With DFT (PBEsol), we obtain for the (010) surface of cotunnite-type CaH2 [Pnma] (5.3 Å film) a valence band maximum below the vacuum level of 4.31 eV.
With DFT (PBE), we obtain for the (001) face of GeSiO4 [P2_1, monoclinic] (7.1 Å film) a valence band maximum below the vacuum level of 8.08 eV.
With DFT (PBEsol), we obtain for the (100) face of CdKSb [P4/nmm, tetragonal] (7.2 Å film) a valence band maximum below the vacuum level of 3.39 eV.
Calculations on the (11-20) surface of GaAlAsSb [R3m] (8.3 Å film) with DFT (PBE) yield a valence band maximum below the vacuum level of 4.89 eV.
Calculations on the (001) face of trirutile-type magnesium tantalate (9.2 Å film) with DFT (PBE) yield a valence band maximum below the vacuum level of 7.41 eV.
With PBE+D3(BJ), we obtain for the (110) face of rock-salt lithium chloride [Fm-3m, cubic] (3.6 Å film) a valence band maximum below the vacuum level of 7.00 eV.
With DFT (PBEsol), we obtain for a thin film exposing the (100) face of HfO2 (hafnia) (about 8 Å thick) a valence band maximum below the vacuum level of 7.20 eV.
Calculations on a sheet of LaYGeI2 [R3m] (2 layers) with PBE+D3(BJ) (remark: doubtful) yield a valence band maximum below the vacuum level of 4.79 eV.
Calculations on the (110) face of cubic lithium iodide (6.3 Å film) with RPBE yield a valence band maximum below the vacuum level of 5.43 eV. As measured, LiI (Fm-3m) has an ionisation energy of 7.3 eV (photoemission threshold).
Calculations on the (010) face of InY4N5 [Immm, orthorhombic] (9.7 Å film) with DFT (PBEsol) yield a valence band maximum below the vacuum level of 3.56 eV.
Calculations on the (001) face of tetragonal germania (5.8 Å film) with PBEsol+D3(BJ) yield a valence band maximum below the vacuum level of 8.14 eV.
Calculations on the (010) face of monoclinic zirconium dioxide [P2_1/c, monoclinic] (10.4 Å film) with DFT (PBE) yield a valence band maximum below the vacuum level of 3.55 eV.
With rev-vdW-DF2, we obtain for a nanosheet of NiPbI4 [C2/m, monoclinic] (1 layer) a valence band maximum below the vacuum level of 5.87 eV.
With rev-vdW-DF2, we obtain for the (11-20) face of Zn4CdSe5 [R3m, rhombohedral] (8.2 Å film) a valence band maximum below the vacuum level of 5.86 eV.
Calculations on the (110) face of tetragonal silver thiogallate (8.2 Å film) with PBE0@PBE yield a valence band maximum below the vacuum level of 7.20 eV.
Calculations on the (11-20) face of rhombohedral germanium selenide (21.5 Å film) with HSE06@PBE yield a valence band maximum below the vacuum level of 4.76 eV. In experiments on GeSe (orthorhombic (GeS-type, Pnma)), the ionisation energy is 5.47 eV (photoemission).
With HSE06 hybrid DFT, we obtain for a nanosheet of Janus SnSSe [P3m1, trigonal] (4 layers) (remark: doubtful: the run may have ended in a false, metastable or unconverged electronic or spin state) a valence band maximum below the vacuum level of 6.79 eV.
Calculations on the (110) face of Pb4TeSSe2 [P4mm, tetragonal] (9.2 Å film) with DFT (PBE) yield a valence band maximum below the vacuum level of 4.36 eV.
With HSE06 hybrid DFT, we obtain for the (11-20) face of AlIn2Sb2As [P3m1, trigonal] (8.9 Å film) a valence band maximum below the vacuum level of 5.17 eV.
With DFT (PBEsol), we obtain for the (010) face of SiGe2N4 [P2_1/m, monoclinic] (4.5 Å film) a valence band maximum below the vacuum level of 6.05 eV.
With HSE06@PBE, we obtain for the (100) face of HfZrO4 [I-4m2, tetragonal] (8.1 Å film) a valence band maximum below the vacuum level of 7.96 eV.
Calculations on the (100) surface of Ta2O5 [Pmmn] (7.7 Å film) with HSE06@PBE yield a valence band maximum below the vacuum level of 7.65 eV.
Calculations on the (11-20) face of AlScN2 [R-3m, rhombohedral] (6.1 Å film) with DFT (PBEsol) yield a valence band maximum below the vacuum level of 3.86 eV.
With DFT-LDA, we obtain for a nanosheet of MoPBr [P6_3mc, hexagonal] (1 layer) (remark: doubtful) a valence band maximum below the vacuum level of 3.72 eV.
Calculations on the (110) face of CsBrF [I4/mmm, tetragonal] (9.1 Å film) with DFT-LDA yield a valence band maximum below the vacuum level of 5.86 eV.
With r²SCAN+D3(BJ), we obtain for a sheet of InGa5Se6 [Cm] (1 layer) (remark: doubtful) a valence band maximum below the vacuum level of 6.04 eV.
With r2SCAN meta-GGA, we obtain for a sheet of SnGeSb4Te8 [P2/m] (2 layers) a valence band maximum below the vacuum level of 4.64 eV.
With DFT (PBE), we obtain for the (11-20) face of ZnMgSe2 [P3m1, trigonal] (6.2 Å film) a valence band maximum below the vacuum level of 5.97 eV.
With DFT (PBE), we obtain for the (001) face of GdNaO2 [I4_1/amd, tetragonal] (10.6 Å film) a valence band maximum below the vacuum level of 3.88 eV.
Calculations on a nanosheet of InSe (indium monoselenide) [R3m, rhombohedral] (2 layers) with PBEsol+D3(BJ) yield a valence band maximum below the vacuum level of 5.58 eV.
Calculations on the (11-20) face of InN (indium nitride) (3.6 Å film) with PBE+D3(BJ) yield a valence band maximum below the vacuum level of 5.52 eV.
Calculations on the (11-20) surface of CdZnSeTe [R3m] (6.4 Å film) with HSE06@PBE yield a valence band maximum below the vacuum level of 5.96 eV.